witherite (barium carbonate) [Pnma, No. 62]; vdW-DF3-opt2; volume per atom 15.0 Å³ per atom; vs experiment: volume = 15.23 Å³/atom (298 K, diffraction)
hexagonal chromium(I) hydride [P63/mmc, No. 194]; vdW-DF-cx; shear modulus of a randomly oriented polycrystal 168 GPa; Young's modulus (isotropic average) 416 GPa; orientation-averaged Poisson's ratio 0.238; C11 458 GPa; C12 179 GPa; C13 154 GPa
cubic RbBH4 [F-43m]; AM05; volume per atom 14.3 Å³ per atom
barite (barium sulphate); r2SCAN+rVV10; shear modulus of a randomly oriented polycrystal 22.9 GPa; Young's modulus (isotropic average) 61.4 GPa; orientation-averaged Poisson's ratio 0.338; C11 105 GPa; C12 58.3 GPa; C13 36.1 GPa; vs experiment: shear modulus = 22.3 GPa (barite, isotropic polycrystalline average), Young's modulus = 57.8 GPa (barite, polycrystal, natural massive barite), Poisson's ratio = 0.31 (barite, isotropic polycrystalline average)
Heusler Ru2TiSn [Fm-3m]; SCAN; calculated band gap 0.23 eV
perovskite praseodymium scandium oxide; optB88-vdW; volume per atom 13.2 Å³ per atom; vs experiment: volume = 13.01 Å³/atom (298 K, diffraction)
full-Heusler MnRu2Ge; RPBE; site-resolved spin magnetic moment of Mn 3.11 μB; vs experiment: ordered moment = 3.8 μB (for Mn, neutron diffraction)
cotunnite (plumbous chloride); revPBE+D3; a-axis length 7.580 Å; unit cell dimension b 4.559 Å; lattice parameter c 9.083 Å; vs experiment: a = 7.608, b = 4.525, c = 9.03 Å (diffraction, on the paper's own axes)
zinc hexathiohypodiphosphate [C2/m, No. 12]; r2SCAN; volume per atom 20.8 Å³ per atom
NbSe3 [P21/m]; MS2; magnetic moment per atom 0.00 μB/atom
chalcopyrite copper indium selenide [I-42d, No. 122]; B3LYP; calculated minimum vertical gap between the valence and conduction bands 0.91 eV; vs experiment: band gap = 1.04 eV (chalcopyrite)
B2 IrY [Pm-3m, No. 221]; r2SCAN+D4; site-resolved spin magnetic moment of Ir 0.21 μB
EuBa2SbO6 [Fm-3m, No. 225]; PBE+D3; site-resolved spin magnetic moment of Eu 5.92 μB
tiemannite (mercury(II) selenide); PBE; C33 52.3 GPa; C44 21.3 GPa; C66 21.3 GPa; vs experiment: C44 = 22 GPa (at 300 K, by pulse-echo sound-velocity measurements)
bcc columbium; r2SCAN+D3; C33 262 GPa; C44 12.8 GPa; C66 12.8 GPa; vs experiment: C44 = 28.73 GPa (bcc, single crystal, 300 K)
xenotime terbium(III) phosphate; r2SCAN; static dielectric constant ε_0 8.4; vs experiment: static permittivity = 8.5 (ceramic, microwave frequency)
γ-CuBr [F-43m]; B3LYP (remark: without LO-TO splitting); maximum zone-center phonon frequency (no LO-TO splitting) 107 cm-1; vs experiment: highest zone-centre phonon = 135 cm⁻¹ (77 K, inelastic neutron scattering)
Nb5Si3 [I4/mcm]; PBEsol; a-axis length 6.548 Å; lattice parameter c 11.807 Å; vs experiment: a = 10.018, c = 5.072 Å (diffraction)
1T-CrTe2 [P-3m1]; AM05; longitudinal sound velocity 3.01 km/s; transverse sound speed c_T 1.68 km/s; Θ_D 188 K
calcite CaCO3 [R-3c]; RPBE, Reuss's bound, as under hydrostatic pressure; B_0 62 GPa; vs experiment: bulk modulus = 73.2 GPa (calcite)
Ti5Sr2Ba3O15 [C2/m, No. 12]; PBE; volume per atom 12.7 Å³ per atom
1T-VSe2 [P-3m1]; OFR2 (remark: in its own antiferromagnetic order); magnetic moment per atom 0.00 μB/atom
BaV2O6·H2O [P212121, No. 19]; r2SCAN; a-axis length 7.389 Å; unit cell dimension b 9.000 Å; lattice parameter c 9.784 Å
BiTl2P2S7 [C2/c, No. 15], r2SCAN+rVV10 optimized structure; HSE06 with spin-orbit coupling; calculated minimum vertical gap between the valence and conduction bands 2.35 eV